{"formula": "C2GaMn2Ti", "sg": "P63/mmc", "xc": "r2SCAN meta-GGA", "density [g/cm^3]": 6.34, "energy relative to competing phases [meV/atom]": -1, "cohesive energy of the solid [eV per atom]": 5.31, "D(E_F) [per eV per atom]": 0.40}
{"formula": "Fe8O9", "sg": "P-1", "xc": "r2SCAN+U", "magnetic moment [μB/atom]": 0.0}
{"formula": "As3Ga3In2S3", "sg": "Pmm2", "xc": "HSE06 hybrid DFT", "atomic volume [A^3/atom]": 25}
{"formula": "Ba4MgN6Si2", "sg": "Fddd", "xc": "r2SCAN+rVV10", "atomic volume [A^3/atom]": 17}
{"formula": "Ba3IrMn2O9", "sg": "R-3m", "xc": "r2SCAN meta-GGA", "atomic volume [A^3/atom]": 13}
{"formula": "wurtz-stannite Ag2CdS4Si", "case": "atoms: as cut", "xc": "G₀W₀@r2SCAN", "calculated electronic energy gap E_g in the G0W0 approximation [eV]": 2.37, "measured": "band gap = 2.56 eV (powder, diffuse reflectance)"}
{"formula": "O5TaV", "sg": "Pnma", "xc": "r2SCAN meta-GGA", "atomic volume [A^3/atom]": 16, "measured": "volume = 16.19 Å³/atom (diffraction)"}
{"formula": "Sc4Sn3", "sg": "I-43d", "xc": "r2SCAN+rVV10", "bulk modulus B_0 [GPa]": 76}
{"formula": "V2WCr", "sg": "Immm", "xc": "r2SCAN meta-GGA", "density [g/cm^3]": 10.49, "energy relative to competing phases [meV/atom]": 54, "cohesive energy of the solid [eV per atom]": 5.19, "D(E_F) [per eV per atom]": 0.97}
{"formula": "AsSbSe3", "sg": "Pnma", "xc": "r2SCAN+D3", "calculated ΔE (lowest direct gap − fundamental gap, free-standing 1L) [eV]": 0.24, "ionisation energy of a free-standing layer [eV]": 5.30, "ΔE_vac across an isolated layer [eV]": 0.00, "calculated ΔE_g (free-standing 1L − bulk) [eV]": 0.37, "areal magnetization of an isolated monolayer [μB per nm²]": 0}
{"formula": "ditantalum boride", "sg": "I4/mcm", "xc": "r2SCAN meta-GGA", "shear modulus [GPa]": 194, "E [GPa]": 466}
{"formula": "orthorhombic nickel monosilicide", "sg": "Pnma", "case": "dilute solid solution of iridium", "xc": "r2SCAN meta-GGA", "E_sol(Ir) [eV]": -1.41, "Ir solution enthalpy at saturation [eV]": 0.09, "relaxation volume of the Ir solute [Å³]": 5.5}
{"formula": "AlC4Ti8", "sg": "P63/mmc", "xc": "r2SCAN meta-GGA", "magnetic moment [μB/atom]": 0.0}
{"formula": "Ca48Ge7O64Ti", "sg": "Fm-3m", "xc": "r2SCAN meta-GGA", "magnetic moment [μB/atom]": 0.0}
{"formula": "(110) Hg2O7Ru2 surface", "sg": "Fd-3m", "xc": "r2SCAN meta-GGA", "γ_surf [J/m2]": 1.0}
{"formula": "BiSTe", "sg": "P21/c", "xc": "HSE06 hybrid DFT", "calculated bandgap energy [eV]": 0.2}
{"formula": "GeO5SrTi", "sg": "P21/c", "xc": "HSE06 hybrid DFT", "calculated smallest direct band-gap energy E_g,dir [eV]": 4.87, "density [g/cm^3]": 4.66, "energy relative to competing phases [meV/atom]": -22}
{"formula": "AlLu3O6", "sg": "R-3", "xc": "r2SCAN+rVV10", "E_form [eV per atom]": -3.7}
{"formula": "C6H6ON2S2", "sg": "P21", "xc": "derived from HSE06, and from the study of self-trapping (r2SCAN+rVV10, with the carrier's self-interaction removed), with any spin-orbit correction", "calculated bandgap with any SOC correction, minus the depth of the hole polaron level [eV]": 2.09}
{"formula": "NiRhSi2", "sg": "Pmc21", "xc": "r2SCAN meta-GGA", "E_form [eV per atom]": -0.7}
{"formula": "(10-10) CdN2Ti3 surface", "sg": "P63/mmc", "xc": "r2SCAN meta-GGA", "γ_surf [J/m2]": 1.8}
{"formula": "(100) AlMn4V3 surface", "sg": "Im-3m", "xc": "r2SCAN meta-GGA", "γ_surf [J/m2]": 2.1}
{"formula": "YNi4In6", "sg": "I-42m", "case": "(301) surface, no spin", "xc": "r2SCAN meta-GGA", "γ_surf [J/m2]": 1.3}
{"formula": "alpha-strontium metasilicate", "case": "neutral missing Si atom", "xc": "r2SCAN+rVV10", "total magnetic moment change ΔM upon vacancy formation [μ_B]": 2}
{"formula": "(010) Cu2S3SiTeZn surface", "sg": "Cm", "xc": "r2SCAN meta-GGA", "remark": "on (010), next to S and Zn", "E_a(H2* dissociation, r2SCAN) [eV]": 0.88, "r2SCAN E_act for surface dissociation of H2 (gas-phase initial state) [eV]": 0.784, "E_TS(H2 dissociation, r²SCAN) [eV]": 0.78}
{"formula": "Mg4ZnO5", "sg": "I4/m", "case": "ion: Mn2+, site: Mg", "xc": "a hybrid's calculation of manganese's light (HSE06 ΔSCF on r2SCAN+U's structure, scaled to measurement)", "Mn²⁺ photoluminescence (PL) energy [eV]": 1.652}
{"formula": "wolframite-type MgMoO4", "sg": "P2/c", "case": "interstitial Co", "xc": "r2SCAN, against HSE06's band edges", "depth of the donor charge transition level from the CBM [eV]": 0.38}
{"formula": "KPd2P4", "sg": "I4/mmm", "xc": "r2SCAN meta-GGA", "atomic volume [A^3/atom]": 20}
{"formula": "Fe4Li9Na8O16", "sg": "P1", "xc": "r2SCAN+U", "atomic volume [A^3/atom]": 11}
{"formula": "(100) Au2Sb2Tl surface", "sg": "C2/m", "xc": "r2SCAN+rVV10", "work function φ [eV]": 4.0}
{"formula": "InZr2Te4", "sg": "P-3m1", "xc": "r2SCAN+rVV10", "magnetic moment [μB/atom]": 0.0}
{"formula": "(111) MgPd5Sb surface", "sg": "P4/mmm", "xc": "r2SCAN meta-GGA", "work function φ [eV]": 4.6}